First-principles data

GW (G0W0@r2SCAN) run on TlZnI3 (C2/m) finished: strong optical absorption onset E_onset at 10 μm⁻¹ = 4.717 eV, reflectance at 589 nm = 13.70 %, index of refraction at 589 nm = 2.175, extinction coefficient κ (λ = 589 nm) = 0.000, index of refraction at 193 nm = 2.448, extinction coefficient κ (λ = 193 nm) = 1.969
PBEsol run on K2O (P4_2/mnm, #136) finished: conduction-band effective mass = 0.37 mₑ
r2SCAN+rVV10 run on MgSn2I6 (C2/m) finished: K0 = 15 GPa
PBEsol+DMFT run on AlNi3Mn2S8 (R-3m, #166) finished: highest long-lived on-site d-electron moment in the paramagnetic (PM) phase = 4.468 μB, maximum equal-time d-shell moment = 4.538 μB
DSH run on VMgI4 (P2/m, #10) finished: magnetic moment = 0.50 μB per atom
PBEsol run on Y3GeN (Pm-3m) finished: cell volume per atom = 20.3 Å³ per atom
DD-r2SCANH run on V2Sr3O8 (C2, #5), biaxial ε∥ = +1.6%, (001) plane finished: theoretical E_gap = 6.35 eV [lab value: unstrained V2Sr3O8 (R-3m): optical gap = 3.75 eV (powder, diffuse reflectance edge)]
r2SCAN run on Zr2InN (P63/mmc), +1.6% biaxial strain in the (0001) plane, other dimensions held finished: N(E) within ~0.2 eV of EF = 0.426 states/eV per atom, total energy per atom referenced to zero strain = 8.559 meV per atom, average in-plane normal stress (+ tensile, − compressive) = 4.810 GPa
HSE12s run on AlB2-type NbB2 (P6/mmm, #191), (10-10)-plane biaxial strain: +3.6%, cell clamped out of plane finished: theoretical E_gap = 0.00 eV [lab value: unstrained NbB2 (P6/mmm): band gap = 0 eV (a metal, no gap)]
LDA run on SiF4 (C2/c, #15) finished: cell volume per atom = 10.7 Å³ per atom [lab value: SiF4 (I-43m): volume = 15.83 Å³/atom (diffraction)]
HSE06 run on WBa2O5 (Pnma, #62) finished: theoretical E_gap = 4.31 eV [lab value: band gap = 3.9 eV (powder, UV-vis diffuse reflectance)]
HSE06 run on Li4MgP2 (P4_2/mnm, #136) (remark: doubtful: it includes the strain energy of another functional's geometry) finished: formation enthalpy = -0.69 eV/atom
HSE06 run on MnNF (Pmn2_1, #31), pressure: 8 GPa finished: magnetic moment = 0.00 μB per atom
GAM run on Bi2TeO6 (Cmce, #64), biaxial ε∥ = -1%, (100) plane finished: cell volume per atom = 13.9 Å³ per atom
HSE12s run on Nb7Ta2 (C2/m, #12), pressure: 4 GPa finished: cell volume per atom = 17.5 Å³ per atom
r2SCAN run on Cu3RuNi (Imm2, #44), [010]–[100] shear strain: +2.25% finished: N(E) within ~0.2 eV of EF = 0.878 states/eV per atom, total energy per atom referenced to zero strain = 2.296 meV per atom, shearing stress (τ) = 2.783 GPa
PBEsol run on MoNb2TaC4 (P1, #1), ordered variant in P1 finished: K0 = 327 GPa
r2SCAN run on GaNi5P (P4/mmm, #123) finished: c33 = 319.0 GPa, c44 = 111.0 GPa, νH = 0.292, longitudinal sound speed in the polycrystalline material = 6.400 km s⁻¹, speed of sound (shear waves, polycrystal) = 3.466 km s⁻¹, Debye temperature from elastic constants = 513.9 K
r2SCAN run on IrFe3 (P6_3/mmc, #194), biaxial ε∥ = +1.5%, (0001) plane finished: cell volume per atom = 11.3 Å³ per atom
r2SCAN run on A15 PtV3 finished: lattice parameter a = 4.788 angstrom, mass per unit volume = 10.53 g/cm³, average nearest-neighbor distance = 2.465 angstrom, minimum first-shell coordination distance d_min of Pt = 2.677 angstrom, longest center-to-vertex distance in the Pt coordination polyhedron = 2.677 angstrom [lab value: a = 4.814 Å (A15)]
MACE-MPA-0 (machine-learned potential) run on LaMn2Si2N (Cmmm), +1% uniaxial strain along [100] finished: cell volume per atom = 14.4 Å³ per atom
r2SCAN run on InTlHf2Sc4 (P4/mmm, #123), (001)-plane biaxial strain: +1.5%, cell clamped out of plane finished: average nearest-neighbor distance = 3.155 angstrom, minimum first-shell coordination distance d_min of Hf = 3.184 angstrom, longest center-to-vertex distance in the Hf coordination polyhedron = 3.357 angstrom
r2SCAN+D4 run on Al2Cd2Se3Te2 (P-3m1, #164), biaxial ε∥ = -1.5%, (0001) plane finished: theoretical lowest direct bandgap = 1.411 eV
mBEEF run on YLaRb2O4 (P2/m, #10) finished: conduction-band effective mass = 0.67 mₑ